DFT results

* Ag2CeAs2 (space group No. 164): PET-OMat-S (machine-learned potential) bulk modulus 75 GPa
* LiRhAl2 (space group No. 225): r2SCAN bulk modulus 130 GPa
* GaSb (space group No. 194): PET-OMAD-S (machine-learned potential) bulk modulus 63 GPa; vs measured: GaSb (F-43m): bulk modulus = 57 GPa
* LuIn2Si (space group No. 123): PW91 bulk modulus 64 GPa
* TaW3S2Se6 (space group No. 6): GFN1-xTB (tight binding) bulk modulus 57 GPa
* TaW2Mo (space group No. 10): MACE-MPA-0 (machine-learned potential) bulk modulus 322 GPa
* YSc2AlN4 (space group No. 123): MACE-MPA-0 (machine-learned potential) bulk modulus 182 GPa
* Y2InN3 (space group No. 12): PET-OMat-S (machine-learned potential) bulk modulus 146 GPa
* SiO2 (space group No. 141): PET-MAD-S 1.6 (machine-learned potential) bulk modulus 239 GPa; vs measured: SiO2 (amorphous): bulk modulus = 36.5 GPa (isothermal)
* LiInS2 (space group No. 156): LDA bulk modulus 42 GPa
* LiAg7 (space group No. 225), fixed LiPd7 cell: PET-OMAD-S (machine-learned potential) bulk modulus 199 GPa
* Cs2LiGaCl6 (space group No. 225): SevenNet-0 (machine-learned potential) bulk modulus 22 GPa
* Y2Au2MgSn (space group No. 156): PET-OMat-S (machine-learned potential) bulk modulus 64 GPa
* Li2NbBiO6 (space group R3): LDA bulk modulus 79 GPa
* Li2TaSbO6 (space group No. 146): PET-OMat-S (machine-learned potential) bulk modulus 141 GPa
* Mg2BrCl3 (space group No. 12): MACE-MPA-0+D3(BJ) (machine-learned potential) bulk modulus 20 GPa
* ZrMoN2 (space group No. 156): PET-OMat-S (machine-learned potential) bulk modulus 257 GPa
* LiCdAuSn (space group No. 216): PBEsol bulk modulus 73 GPa
* TaSiC2 (space group No. 156): PET-OMAD-S (machine-learned potential) bulk modulus 210 GPa
* HfGeO4 (space group No. 119): SevenNet-l3i5 (machine-learned potential) bulk modulus 167 GPa; vs measured: HfGeO4 (I41/a): bulk modulus = 242 GPa (high-pressure angle-dispersive powder X-ray diffraction)
* Hg2Mg3S2Se3 (space group R3m): PET-OMat-S (machine-learned potential) bulk modulus 46 GPa
* K3P (space group No. 194): LDA bulk modulus 17 GPa
* PbSiGe2 (space group No. 160): LDA bulk modulus 61 GPa
* Co3Pt2Pd2 (space group No. 139): EAM (force field) (remark: doubtful: it relaxed to a cell whose proportions differ from the given one's by over 8%) bulk modulus 232 GPa